Computed values

Task: estimate the PBEsol result for MnP-type VS.
Answer: average volume per atom 13.0 Å3/atom
Measurements on it find a volume of 14.11 Å³/atom (diffraction).

Q: What does HISS give for V3MoRu12 (space group Imm2, orthorhombic) (remark: doubtful: it includes the strain energy of another functional's geometry)?
A: The E_mix (ref. VRu3 and MoRu3, both P63/mmc) is -2.378 meV per atom.

Task: estimate the PBEsol result for a neutral Hf interstitial in Tl2PbHfSe4 (space group C2/c) (32-atom cell, from the pure elements).
Answer: E_form 2.21 eV

Task: estimate the rev-vdW-DF2 result for Pd6NiAl2 (space group Fmmm, orthorhombic).
Answer: DOS within ~0.2 eV of EF 0.591 states/eV per atom

Q: What does r2SCAN+SOC give for the (100) surface of Fr2MgF4 (space group I4/mmm) (8.4 Å film) (remark: doubtful: it includes the strain energy of another functional's geometry)?
A: The surface formation energy is 0.34 J/m².

Q: What does r2SCAN+SOC give for a tellurium atom occupying a phosphorus lattice site (TeP) in chalcopyrite-type ZnGeP2 (1 of 16 replaced) (remark: doubtful: this method may have relaxed the cell to another structure than the given one)?
A: The calculated widest DOS gap near the Fermi level EF is 1.185 eV.
Experiment gives undoped ZnGeP2 (chalcopyrite, I-42d) a band gap of 2.2 eV (298 K).

Task: estimate the PBEsol result for the (11-20) face of HgZn4STe4 (space group R3m, rhombohedral) (6.4 Å thick film).
Answer: surface formation energy 0.25 J/m²

Task: estimate the HSE06 result for Ta3Ni2 (space group I4/mmm, tetragonal) (remark: doubtful: it includes the strain energy of another functional's geometry).
Answer: formation energy -0.17 eV per atom